{"compound": "AlBN2", "space_group": "P-4m2", "method": "PBE+D3", "calculated largest energy gap near the Fermi level [eV]": 3.068, "calculated energy gap between occupied and unoccupied states [eV]": 3.068}
{"compound": "Al3AsSb2", "space_group": "P3m1, trigonal", "system": "silicon at the antimony position (site 1 of 4), 1 out of 12", "method": "mBJ", "calculated largest energy gap near the Fermi level [eV]": 0.694, "calculated energy gap between occupied and unoccupied states [eV]": 0.000}
{"compound": "ordered Mg0.5Cd0.5SnO3", "space_group": "Cm, monoclinic", "system": "neutral tin vacancy (site 2 of 2), supercell of 30 atoms", "method": "DFT (PBE)", "calculated largest energy gap near the Fermi level [eV]": 1.018, "calculated energy gap between occupied and unoccupied states [eV]": 0.045}
{"compound": "Na4SeSO8", "space_group": "F222, orthorhombic", "system": "fluorine at the oxygen position (4-fold site), 1 out of 16", "method": "DFT (r2SCAN)", "calculated largest energy gap near the Fermi level [eV]": 3.147, "calculated energy gap between occupied and unoccupied states [eV]": 1.220}
{"compound": "W2SSe3", "space_group": "P3m1", "system": "neutral Se vacancy (site 3 of 3), 24-atom cell", "method": "hybrid DFT (HSE06)", "calculated largest energy gap near the Fermi level [eV]": 0.777, "calculated energy gap between occupied and unoccupied states [eV]": 0.777}
{"compound": "YSc2InN4", "space_group": "I-4m2, tetragonal", "method": "revPBE", "calculated largest energy gap near the Fermi level [eV]": 0.848, "calculated energy gap between occupied and unoccupied states [eV]": 0.848}
{"compound": "GaP", "system": "neutral phosphorus vacancy, supercell of 32 atoms", "expt.": "GaP (F-43m): band gap 2.25 eV (p-type)", "method": "DFT (r2SCAN)", "remark": "doubtful", "calculated largest energy gap near the Fermi level [eV]": 1.173}
{"compound": "ordered Mg0.5Cd0.5S", "space_group": "R-3m, rhombohedral", "system": "neutral oxygen interstitial, supercell of 28 atoms", "method": "hybrid DFT (HSE06)", "calculated largest energy gap near the Fermi level [eV]": 2.536, "calculated energy gap between occupied and unoccupied states [eV]": 2.536}
{"compound": "alpha-PbO2-type GeO2", "space_group": "Pbcn, orthorhombic", "expt.": "GeO2 (rutile, P42/mnm): band gap 4.6 eV", "method": "HSEsol", "calculated largest energy gap near the Fermi level [eV]": 3.776, "calculated energy gap between occupied and unoccupied states [eV]": 3.776}
{"compound": "ZnTlGaO4", "space_group": "R3m, rhombohedral", "system": "neutral oxygen vacancy (next to 1 Ga), supercell of 28 atoms", "method": "HSE06@PBE", "calculated largest energy gap near the Fermi level [eV]": 1.436, "calculated energy gap between occupied and unoccupied states [eV]": 1.436}
{"compound": "ordered Sn0.5Si0.5C", "space_group": "P3m1, trigonal", "system": "bismuth at the tin position (site 3 of 3), 16.7% Bi doping", "method": "HSE06@PBE", "calculated largest energy gap near the Fermi level [eV]": 0.923, "calculated energy gap between occupied and unoccupied states [eV]": 0.923, "total spin moment m_s of the cell [μB]": 0.998, "largest atomic spin magnetic moment [μB]": 0.239}
{"compound": "SiCO4", "space_group": "P1", "system": "B substituting for C (site 1 of 2), 1 in 4", "method": "DFT (PBE)", "calculated largest energy gap near the Fermi level [eV]": 6.571, "calculated energy gap between occupied and unoccupied states [eV]": 0.186}
{"compound": "Mg5ZnO6", "space_group": "C2/m, monoclinic", "method": "PBE0", "calculated largest energy gap near the Fermi level [eV]": 6.364, "calculated energy gap between occupied and unoccupied states [eV]": 6.364}
{"compound": "Ca2ZnN2", "space_group": "I4/mmm, tetragonal", "system": "neutral nitrogen vacancy, supercell of 25 atoms", "expt.": "undoped Ca2ZnN2 (crystalline Ca2ZnN2, I4/mmm): band gap 1.6 eV (powder)", "method": "revPBE", "calculated largest energy gap near the Fermi level [eV]": 0.872, "calculated energy gap between occupied and unoccupied states [eV]": 0.000}
{"compound": "K2CdSiSe4", "space_group": "I-4", "system": "Li substituting for Cd, 1 in 4", "method": "PBE+D3(BJ)", "calculated largest energy gap near the Fermi level [eV]": 2.070, "calculated energy gap between occupied and unoccupied states [eV]": 0.000}
{"compound": "HfSn3O8", "space_group": "Pmmm, orthorhombic", "system": "neutral tin vacancy (site 1 of 3), supercell of 24 atoms", "method": "hybrid DFT (HSE06)", "remark": "doubtful", "calculated largest energy gap near the Fermi level [eV]": 0.786}
{"compound": "WSeS", "space_group": "P3m1, trigonal", "expt.": "WSeS (R3m): optical gap 1.84 eV (film, 1 layer, photoluminescence band centre)", "method": "hybrid DFT (HSE06)", "calculated largest energy gap near the Fermi level [eV]": 1.326, "calculated energy gap between occupied and unoccupied states [eV]": 1.326}
{"compound": "ordered AlAs0.5P0.5", "space_group": "P-4m2, tetragonal", "system": "neutral oxygen interstitial, supercell of 32 atoms", "method": "HSE06@PBE", "calculated largest energy gap near the Fermi level [eV]": 2.095, "calculated energy gap between occupied and unoccupied states [eV]": 2.095}
{"compound": "ordered AlTa0.5Nb0.5N2O", "space_group": "P1, triclinic", "method": "PBE0", "calculated largest energy gap near the Fermi level [eV]": 4.873, "calculated energy gap between occupied and unoccupied states [eV]": 4.873}
{"compound": "ordered Sc0.875In0.125N", "space_group": "Cmmm, orthorhombic", "system": "neutral fluorine interstitial, supercell of 32 atoms", "method": "DFT (r2SCAN)", "calculated largest energy gap near the Fermi level [eV]": 0.834, "calculated energy gap between occupied and unoccupied states [eV]": 0.000}
{"compound": "wurtzite GaN", "space_group": "P63mc", "expt.": "band gap 3.42 eV (direct)", "method": "DFT (LDA)", "calculated largest energy gap near the Fermi level [eV]": 1.675, "calculated energy gap between occupied and unoccupied states [eV]": 1.675}
{"compound": "Ge3SSeTe", "system": "2D slab", "method": "DFT (r2SCAN)", "remark": "doubtful", "calculated largest energy gap near the Fermi level [eV]": 0.295}
{"compound": "ordered Zn0.4Cd0.6S0.8Te0.2", "space_group": "I-4m2, tetragonal", "system": "neutral tellurium-on-zinc antisite, supercell of 30 atoms", "method": "DFT (PBE)", "calculated largest energy gap near the Fermi level [eV]": 0.790, "calculated energy gap between occupied and unoccupied states [eV]": 0.790}
{"compound": "MoS2", "system": "neutral S vacancy in a sheet, 36-atom cell", "method": "hybrid DFT (HSE06)", "calculated largest energy gap near the Fermi level [eV]": 1.652, "calculated energy gap between occupied and unoccupied states [eV]": 1.652}